Calculated properties

Mn2Co5Ir13 in P4/mmm, tetragonal
functional: DFT-r2SCAN
maximum on-site magnetic moment: 3.40 μB
saturation magnetization: 0.00 T
absolute value of the spin polarization at E_F: 0.00 %
lowest energy among non-FM spin configurations, referenced to FM: -54 meV per magnetic atom

NiAs2O4 in P42/mbc
functional: r²SCAN+U
maximum on-site magnetic moment: 1.70 μB
saturation magnetization: 0.00 T
lowest energy among non-FM spin configurations, referenced to FM: -7 meV per magnetic atom

β′-Eu2Mo3O12
functional: r²SCAN+U
remark: the magnetic order is undecided
maximum on-site magnetic moment: 5.93 μB
saturation magnetization: 0.47 T
lowest energy among non-FM spin configurations, referenced to FM: 0.0 meV per magnetic atom

GdW17S36 in P-6m2, hexagonal
functional: r²SCAN+rVV10
maximum on-site magnetic moment: 6.95 μB
saturation magnetization: 0.00 T
absolute value of the spin polarization at E_F: 0.00 %
lowest energy among non-FM spin configurations, referenced to FM: -5 meV per magnetic atom

Co3Ir5 in Amm2, orthorhombic
functional: DFT-r2SCAN
maximum on-site magnetic moment: 2.10 μB
saturation magnetization: 0.91 T
absolute value of the spin polarization at E_F: 1 %
lowest energy among non-FM spin configurations, referenced to FM: 17.3 meV per magnetic atom

GeNb7S16 in P-1, triclinic
functional: r²SCAN+rVV10
remark: the magnetic order is undecided
maximum on-site magnetic moment: 0.21 μB
saturation magnetization: 0.00 T

Co2Mn3O8 in P4332
functional: r²SCAN+U
maximum on-site magnetic moment: 2.52 μB
saturation magnetization: 0.26 T
lowest energy among non-FM spin configurations, referenced to FM: -52 meV per magnetic atom

Sc6NbTe7I7 in P321, trigonal
functional: r²SCAN+D4
maximum on-site magnetic moment: 1.33 μB
saturation magnetization: 0.00 T
lowest energy among non-FM spin configurations, referenced to FM: -48 meV per magnetic atom

Gd2WO6 in P2_12_12_1, orthorhombic
functional: DFT-r2SCAN
remark: the magnetic order is undecided
maximum on-site magnetic moment: 6.87 μB
saturation magnetization: 0.00 T
lowest energy among non-FM spin configurations, referenced to FM: -1 meV per magnetic atom

Mn2CrSbO6 in R3, rhombohedral
functional: r²SCAN+U
maximum on-site magnetic moment: 4.17 μB
saturation magnetization: 0.00 T
lowest energy among non-FM spin configurations, referenced to FM: -31 meV per magnetic atom
observed: Mn2CrSbO6 (P21/c): ordered moment = 4.8 μB (for Mn, 2 K, neutron powder diffraction)

Sr4Co3TeO12 in R-3, rhombohedral
functional: r²SCAN+U
maximum on-site magnetic moment: 2.85 μB
saturation magnetization: 0.00 T
lowest energy among non-FM spin configurations, referenced to FM: -7 meV per magnetic atom

CuNiVO4 in Imma, orthorhombic
functional: r²SCAN+U
remark: the magnetic order is undecided
maximum on-site magnetic moment: 1.69 μB
saturation magnetization: 0.00 T
lowest energy among non-FM spin configurations, referenced to FM: 0.0 meV per magnetic atom

Mg4FeO5 in I4/m, tetragonal
functional: r²SCAN+U
maximum on-site magnetic moment: 3.42 μB
saturation magnetization: 0.00 T
lowest energy among non-FM spin configurations, referenced to FM: -34 meV per magnetic atom

Ti5Au4 in C2/m, monoclinic
functional: DFT-r2SCAN
remark: the magnetic order is undecided
maximum on-site magnetic moment: 1.10 μB
saturation magnetization: 0.00 T
absolute value of the spin polarization at E_F: 0.00 %
lowest energy among non-FM spin configurations, referenced to FM: -1 meV per magnetic atom

Pb4Ru4O13 in F-43m
functional: DFT-r2SCAN
maximum on-site magnetic moment: 1.06 μB
saturation magnetization: 0.00 T
absolute value of the spin polarization at E_F: 0.00 %
lowest energy among non-FM spin configurations, referenced to FM: -130.9 meV per magnetic atom

MnCoB2 in Amm2
functional: DFT-r2SCAN
maximum on-site magnetic moment: 2.55 μB
saturation magnetization: 1.24 T
absolute value of the spin polarization at E_F: 27 %
lowest energy among non-FM spin configurations, referenced to FM: 43 meV per magnetic atom
observed: Co0.5Mn0.5B (alloy, Pnma): saturation moment per atom = 0.4245 μB (VSM)